VFeMg$_{30}$O$_{32}$ (P4/mmm, No. 123), element: Fe / PBEsol+U+V / mean Hubbard parameter U from linear-response calculations 6.46 eV / metal–ligand Hubbard ⟨V⟩ (LR) 0.74 eV / fraction of d character at the top of the valence band in PBEsol+U+V 70 %
(201) perovskite TiYO$_3$ surface (Pnma, No. 62) / r2SCAN meta-GGA (remark: may be polar) / surface energy σ 1.5 J/m2
ordered MoTe$_{0.5}$Se$_{1.5}$ (Pbcm, No. 57), temperature: 300, bands: hse06, carriers: electrons, doping: 19 / AMSET without the carriers' screening of phonons (r2SCAN's bands fitted to HSE06's, with spin-orbit coupling) / Seebeck coefficient calculated with AMSET at 300 K and an electron concentration of 10¹⁹ cm⁻³ -376 μV/K
CdCa$_3$O$_4$ (Pmmn, No. 59) / HSE06 hybrid DFT / calculated E$_g$^dir 3.77 eV
V$_2$F$_7$ (Pbcn, No. 60), gap: HSE06, wavelength: 365, period: 100, width: 30, height: 150 / Meep, on r2SCAN / extinction ratio of the wire grid at 365 nm 0.7 dB / TM transmittance of the wire-grid polarizer at 365 nm 92 %
ordered MgTe$_{0.8}$S$_{0.2}$ (I$\bar{4}$, No. 82), temperature: 600, bands: hse06, doping: 20 / Boltzmann transport at a constant relaxation time (r2SCAN's bands fitted to HSE06's, with spin-orbit coupling) / Seebeck coefficient at 600 K and an electron concentration of 10²⁰ cm⁻³ in the constant relaxation time approximation -126 μV/K / electron m*$_{cond}$ at n = 10²⁰ cm⁻³ and 600 K 0.29 m₀ / n-type Fermi surface complexity factor N$_v$*K* at 10²⁰ cm⁻³ and 600 K 2.4 / power factor S²σ at optimal electron doping at 600 K for a relaxation time of 10 fs 19.7 μW/(cm K²) / maximum n-type power factor along the best axis at 600 K (τ = 10 fs) 20.0 μW/(cm K²) / best-to-worst-axis S²σ ratio at 600 K, at the electron concentration that maximises the best-axis S²σ 1.0
ZrHf$_2$N$_2$ (R$\bar{3}$m, No. 166) / r2SCAN meta-GGA / theoretical density 11.26 g/cm3 / energy above the lowest-energy combination of other phases 2 meV per atom / cohesive energy 7.25 eV atom⁻¹ / density of states at the Fermi level 0.27 per eV per atom
GaSiO$_3$ (I4$_1$/a, No. 88) / HSE06 hybrid DFT / calculated energy gap 4.6 eV
Sr5Sn3 (P63/mcm) / r2SCAN meta-GGA / volume per atom 39 A^3/atom [experimental value: Sr5Sn3 (I4/mcm): volume = 36.60 Å³/atom (diffraction)]
Cs2ZrW3O12 (C2) / r2SCAN+rVV10 / bulk modulus B$_0$ 98 GPa
CuNb$_2$ (P4/nmm, No. 129) / r2SCAN meta-GGA / volume per atom 16 A^3/atom
Zn$_2$SiS$_4$ (I$\bar{4}$, No. 82) / r2SCAN meta-GGA / volume per atom 20 A^3/atom
TiDySbO$_6$ (P312, No. 149) / r2SCAN meta-GGA / maximum zone-center phonon frequency without the nonanalytic correction 693 1/cm / Raman efficiency of the most intense line between 700 and 1400 cm⁻¹ 0.0 10⁻⁹ per cm and steradian / total Raman scattering efficiency in the 700–1400 cm⁻¹ range (excluding LO modes) 0.0 10⁻⁹ per cm and steradian
Rh$_2$Er$_5$O$_{12}$ (C2/m, No. 12) / Boltzmann equation in r2SCAN / r2SCAN BTE coherent share of κ$_{lat}$ at 300 K 3.91 % / mean relative spectral width of the phonon modes at 300 K from Boltzmann transport theory at the r²SCAN level 1.46 %
UCrO$_4$ (Pbcn, No. 60) / r2SCAN+U / theoretical density 8.00 g/cm3 / energy above the lowest-energy combination of other phases -31 meV per atom
CuVO(SeO3)2 (P21/c) / HSE06+D3 / ω$_{max}$(Γ) in HSE06 without LO-TO splitting 1032 1/cm / HSE06 intensity of the strongest IR band as a share of the total IR intensity 20 % / HSE06 I$_{IR}$ of the most intense line 1469 km/mol per formula unit / total IR intensity per unit volume (HSE06) 50.89 km/mol per Å³ / ν (strongest IR line, HSE06) 679 1/cm